Compound; Symmetry; Case; Functional; Remark; Highest phonon wavenumber at q = 0 (without LO–TO splitting) [cm-1]; observed
SnZn3; No. 221; -; DFT (PBEsol); without LO-TO splitting; 155; -
ZnIrF6; P-31c; -; HSE06 hybrid DFT; without LO-TO splitting; 660; -
Zn2AlO4; No. 139; -; SevenNet-l3i5 (machine-learned potential); without LO-TO splitting; 777; -
In2CoNi9; P4/mmm; -; MACE-MPA-0 (machine-learned potential); without LO-TO splitting; 251; -
TiNb4; No. 87; -; MACE-MPA-0 (machine-learned potential); without LO-TO splitting; 186; -
GaAl4N2Sb3; No. 160; -; PET-OMat-S (machine-learned potential); without LO-TO splitting; 688; -
SiGe; No. 187; +1.5% biaxial (10-10) strain at constant perpendicular cell length; HSE06 hybrid DFT; without LO-TO splitting; 457; Si0.5Ge0.5 (diamond-type random alloy, Fd-3m): highest zone-centre phonon 490 cm⁻¹ (film, 300 K, Raman scattering)
CaPt3B; No. 99; -; DFT (PBEsol); without LO-TO splitting; 620; -
Ti3S5Se; No. 146; -; GFN1-xTB (tight binding); "doubtful: it relaxed to a cell whose proportions differ from the given one's by over 8%; without LO-TO splitting"; 315; -
CrMn2AlB4; No. 47; -; HSE06 hybrid DFT; without LO-TO splitting; 943; -
YV2Al4; No. 139; -; MACE-MPA-0 (machine-learned potential); without LO-TO splitting; 325; -
Pb2GeTe4; P21/m; -; PET-OMat-S (machine-learned potential); without LO-TO splitting; 221; -